Simulation summary

| compound | space group | system | expt. | functional | remark | result |
|---|---|---|---|---|---|---|
| K4I3Cl | Pm-3m | - | - | PBE+D3(BJ) | doubtful: the cell and its end members may not have kept one structure | mixing energy relative to KI and KCl in the Fm-3m structure 35.28 meV/atom |
| NaBiTi2O6 | R3 | Sb substituting for Ti (3-fold site), 1 in 8 | - | BLYP | - | net spin magnetisation per cell 0.923 Bohr magnetons; maximum local spin moment 0.181 Bohr magnetons |
| MgZnAl4O8 | F-43m | - | - | GGA-PBEsol | - | ΔH_f -2.92 eV atom⁻¹ |
| WAsBr | - | two-dimensional structure, +2% in-plane biaxial strain | - | LAK | doubtful | E_vac − E_VBM 6.11 eV |
| ScInTa2O8 | P2 | - | - | GGA-PBE | - | mixing energy relative to InTaO4 and ScTaO4 in the P2/c structure 4.494 meV/atom |
| VNbC(11-20) slab | P3m1 | 6.1 Å thick film | - | GGA-PBE | - | density of states N(E) averaged over approximately E_F ± 0.2 eV 0.994 states/eV per atom |
| c-boron nitride(110) slab | - | 6.4 Å thick film | - | GGA-PBE | - | avg. NN distance r_NN 1.511 Å; separation of the film's two opposite outermost atomic planes 5.118 Å; shortest interatomic distance 1.457 Å |
| Sn2S3Se | Imm2 | - | - | DFT-LDA | - | computed largest gap near E_F 0.490 eV; computed HOMO-LUMO energy gap ΔE_HL 0.490 eV |
| ordered Al0.6Ga0.4As0.6Sb0.4 | R3m | - | - | MACE-MPA-0 (machine-learned potential) | - | shear modulus (VRH average) 27.63 GPa; aggregate Young's modulus Y (VRH) 71.65 GPa; C11 102.4 GPa; C12 40.01 GPa; C13 32.64 GPa; C33 112.8 GPa |
| germanium disulfide | P42/nmc | two-dimensional structure, number of layers: 1 | - | r²SCAN+D3(BJ) | - | ΔH_f -0.38 eV atom⁻¹ |
| HgTe | F-43m | - | volume = 33.70 Å³/atom (diffraction) | Stillinger-Weber (force field) | - | V/N 33.7 Å³ per atom |
| ordered Sn0.5Ge0.5 | P63mc | - | - | GGA-PBEsol | - | V/N 28.5 Å³ per atom |